DFT results

Compound & Space group & Method & Volume [Å^3/atom] & expt. \\
\hline
bismuth magnesium cobalt oxide (BiMg$_{30}$CoO$_{32}$) & P4/mmm & r2SCAN+U & 9.6 & - \\
rubidium erbium magnesium chloride (RbErMgCl$_{6}$) & P$\bar{3}$1c & r2SCAN+rVV10 & 30.1 & - \\
cesium uranium telluride (CsUTe$_{2}$) & P6$_{3}$/mmc & r2SCAN+rVV10 & 41.3 & - \\
intermetallic YTaSn & P4/nmm & r2SCAN meta-GGA & 23.8 & - \\
Cs3Ac3ThSe8 & R-3m & r2SCAN+rVV10 & 39.9 & - \\
TlIn4S5Br & P21/m & r2SCAN meta-GGA & 25.0 & - \\
terbium nickel neptunium oxide (TbNiNpO$_{6}$) & P$\bar{3}$1c & r2SCAN+U & 13.2 & - \\
CoCd$_{4}$Po$_{5}$ & I$\bar{4}$ & r2SCAN+rVV10 & 35.7 & - \\
intermetallic Y$_{4}$ScPd$_{5}$ & P4/mmm & r2SCAN meta-GGA & 20.7 & - \\
manganese metastannate & C2/c & r2SCAN+U & 13.2 & MnSnO3 (R-3): volume 12.02 Å³/atom (diffraction) \\
Cs$_{2}$NbSeS$_{2}$ & C2/m & r2SCAN+rVV10 & 36.1 & - \\
iron nitride (Fe$_{12}$N$_{5}$) & P$\bar{3}$1m & r2SCAN meta-GGA & 10.2 & volume 9.40 Å³/atom (diffraction) \\
C$_{4}$H$_{8}$N$_{16}$O$_{2}$ & P$\bar{1}$ & r2SCAN+rVV10 & 9.4 & volume 9.30 Å³/atom (298 K, diffraction) \\
intermetallic Sc$_{6}$Mg$_{5}$Zn & Cmmm & r2SCAN meta-GGA & 22.4 & - \\
ZrMnAl5 & P4/mmm & r2SCAN meta-GGA & 16.8 & - \\
potassium yttrium plutonium oxide (K$_{3}$YPu$_{2}$O$_{9}$) & P$\bar{3}$m1 & r2SCAN meta-GGA & 15.5 & - \\